1. Nd2Te3 (Pnma): RPBE a-axis lattice constant 12.475 Å, b lattice parameter 4.480 Å, cell parameter along the c axis 12.214 Å; vs observed: a = 12.186, b = 4.387, c = 11.869 Å (153 K, diffraction, on the paper's own axes)
2. lanthanum gold germanide (LaAu₂Ge₂) (I4/mmm, no. 139): r2SCAN+rVV10 longitudinal sound speed 3.82 km s⁻¹, shear-wave speed 1.92 km s⁻¹, θD 232 K
3. VOCl (Pmmn), on the r2SCAN+U+rVV10 structure: HISS computed band gap 4.37 eV; vs observed: band gap 2.1 eV
4. skutterudite Os₄CeP₁₂: GGA-PBE E_form -0.65 eV atom⁻¹
5. K2NiF4-type RuSr₂O₄: vdW-DF3-opt2 bulk modulus B0 144 GPa
6. In₂Li₂SiSe₆ (Cc, no. 9): PBE0 computed band gap 3.18 eV; vs observed: band gap 2.54 eV (powder)
7. CsCl-type RuHf: AM05 volume per atom 16.4 A^3/atom; vs observed: volume 16.77 Å³/atom (diffraction)
8. GdCd₄O₁₀B₃ (Cm, no. 8), on the r2SCAN structure: HISS computed band gap 4.65 eV
9. inverse spinel Fe₂MgO₄ (Imma, no. 74): r2SCAN+D4 (remark: the highest of several in any direction; with HSE06's ε∞) LO phonon frequency at Γ 748 1/cm
10. orthorhombic FeNdO₃: BLYP E_form -2.45 eV atom⁻¹; vs observed: formation enthalpy -1360 kJ/mol (compiled experimental thermochemistry)
11. potassium copper niobium sulfide (K₂CuNbS₄) (Fddd, no. 70): LAK a-axis lattice constant 5.606 Å, b lattice parameter 13.217 Å, cell parameter along the c axis 23.051 Å; vs observed: a = 5.585, b = 13.132, c = 23.126 Å (diffraction, on the paper's own axes)
12. ferroelectric NaNO₂: r²SCAN C33 73.2 GPa, C44 15.3 GPa, C66 10.1 GPa
13. beta-pyrochlore Os₂RbO₆: HSE06 a-axis lattice constant 10.102 Å; vs observed: a = 10.108 Å (2 K, diffraction)
14. Sr2YbNbO6 (P21/c): r2SCAN+D3 spin magnetic moment μS on the ytterbium atom 0.94 μ_B
15. rutile MgF₂, on the r2SCAN structure: evGW0 computed band gap 13.12 eV; vs observed: band gap 12.2 eV
16. C14 Laves phase Fe₂Ta: revPBE+D3 E_form -0.24 eV atom⁻¹; vs observed: formation enthalpy -57.8 kJ/mol